DFT results

When Ga3Ni4Ge [P4/mmm] is calculated with hybrid DFT (HSE06), the V/N is 12.1 Å^3/atom. We ran DD-r2SCANH on Sr3BPO3 [P63/mmc] and found that its calculated E_gap is 3.76 eV. We ran PET-OMat-S (machine-learned potential) on VBa2S2Se2 [I4/mmm] and found that its V/N is 26.4 Å^3/atom. When GaAl6As5Sb2 [R3m] is calculated with DFT (r2SCAN) (remark: without LO-TO splitting), the highest-frequency Γ mode without LO–TO splitting is 385 cm-1. We ran DFT (r2SCAN) on PtNi3O6 [R3] and found that its enthalpy of formation is -0.96 eV per atom. When monoclinic NbAlO4 (under biaxial strain of +2% in the (001) plane, other dimensions fixed) is calculated with SOGGA, the E_strain is 11.78 meV per atom and the ⟨σ∥⟩ (tension positive) is 8.163 GPa. We ran DFT-PBEsol on NiTaTi2 [P4/mmm] (remark: doubtful: it relaxed to a cell whose proportions differ from the given one's by over 8%) and found that its DOS within ~0.2 eV of EF is 0.942 states/eV per atom, its average band velocity magnitude at EF is 3.005 10⁵ m/s, its isotropic shear modulus μ (Hill approximation) is 35.89 GPa, its VRH Young's modulus is 100.3 GPa, its elastic stiffness c11 is 243.7 GPa and its elastic stiffness c12 is 110.4 GPa. When WTaSe3Te [P3m1] is calculated with rVV10, the lowest q = 0 optical phonon frequency ν_opt (minus sign if imaginary) is 18.39 cm-1. We ran DD-PBE0 on ZnHgO2 [C2/c] (-4.5% biaxial strain in the (001) plane) and found that its calculated lowest direct band-gap energy E_dir is 2.186 eV. We ran DFT (r2SCAN) on Au4HfY [P4/mmm] and found that its calculated density is 14.98 g cm⁻³, its mean nearest-neighbour distance is 2.888 angstrom, its unit-cell edge length a is 3.624 angstrom, its unit-cell edge length c is 8.909 angstrom and its average Au-site bond length (first coordination sphere) is 2.954 angstrom. We ran MACE-MPA-0 (machine-learned potential) on AlNb2TiC3 [R3m] (remark: doubtful: the cell is unstable against strain in DFT) and found that its K0 is 185 GPa. We ran DFT (r2SCAN) on AlMoMn [P4/nmm] and found that its V/N is 13.5 Å^3/atom. We ran hybrid DFT (HSE06) on Ag2MgSiSe4 [I-42m] (-3% uniaxial deformation along [001]) and found that its unit-cell edge length a is 5.850 angstrom, its unit-cell edge length c is 11.78 angstrom, its calculated density is 4.809 g cm⁻³, its mean nearest-neighbour distance is 2.416 angstrom, its shortest bond length from Se to its first coordination sphere is 2.285 angstrom and its distance from Se to its farthest first-shell neighbor is 2.638 angstrom. We ran rVV10 on AlZnPdRh [P4mm] (under uniaxial strain of +3% in the [110] direction, other dimensions fixed) and found that its DOS within ~0.2 eV of EF is 0.336 states/eV per atom, its average band velocity magnitude at EF is 5.624 10⁵ m/s, its E_strain is 9.584 meV per atom and its axial stress under uniaxial loading (tensile positive) is 7.119 GPa. When Cu3AsSe4 [P-43m] is calculated with DFT-PBEsol, the V/N is 21.1 Å^3/atom. When ZrS [P-62m] is calculated with SevenNet-0 (machine-learned potential), the V/N is 20.2 Å^3/atom. In experiments on ZrS (P4/nmm), the volume is 19.88 Å³/atom (diffraction). We ran hybrid DFT (HSE06) on CuAuZr2 [P4/mmm] (remark: doubtful: it includes the strain energy of another functional's geometry) and found that its enthalpy of formation is -0.25 eV per atom. When CuCNTe [P63mc] is calculated with DFT-PBEsol, the ε∞ (isotropic average) is 5.434 and the orientationally averaged refractive index in the long-wavelength limit is 2.331. When Sc6InN7 [I4/mmm] is calculated with PET-OMAD-S (machine-learned potential), the lowest q = 0 optical phonon frequency ν_opt (minus sign if imaginary) is 94.06 cm-1. We ran DFT-PBEsol on GaLiK2F6 [Fm-3m] (keeping the K2LiAlF6 lattice) (remark: without LO-TO splitting) and found that its highest-frequency Γ mode without LO–TO splitting is 546 cm-1. When AlAuS2 [P2/c] (+0.75% uniaxial deformation along [001]) is calculated with DFT (r2SCAN), the lowest q = 0 optical phonon frequency ν_opt (minus sign if imaginary) is 47.79 cm-1. When Ag2BaS2 [I4/mmm] is calculated with hybrid DFT (HSE06), the calculated lowest direct band-gap energy E_dir is 2.039 eV. When Zr3Pd5AuAl3 [Imm2] is calculated with AM05, the DOS within ~0.4 eV of EF is 0.555 states/eV per atom. When Mg4Bi [P-3m1] is calculated with r2SCAN+SOC, the V/N is 24.9 Å^3/atom. We ran LAK on Ba2ZnSi [Amm2] (remark: doubtful: it includes the strain energy of another functional's geometry) and found that its enthalpy of formation is -0.28 eV per atom. We ran DFT (LDA) on NiV [P2/m] (remark: doubtful: it includes the strain energy of another functional's geometry) and found that its enthalpy of formation is -0.19 eV per atom. When Ba2AuIn3 [Cm] (at 8 GPa) is calculated with DFT (r2SCAN), the V/N is 26.5 Å^3/atom. When PtScAs [F-43m] is calculated with DFT (LDA), the lowest q = 0 optical phonon frequency ν_opt (minus sign if imaginary) is 165.6 cm-1. When CaMgSe2 [R-3m] is calculated with DFT-PBEsol, the orientationally averaged refractive index in the long-wavelength limit is 2.504 and the birefringence Δn (ne − no) is 0.010. We ran PET-OMAD-S (machine-learned potential) on Rh10SnPb [C2/m] and found that its enthalpy of formation is -0.05 eV per atom. When InHf3 [Pm-3n] is calculated with MS-PBEl, the DOS within ~0.2 eV of EF is 0.828 states/eV per atom. When NaGeSb [P3m1] is calculated with MACE-MPA-0 (machine-learned potential), the K0 is 30 GPa.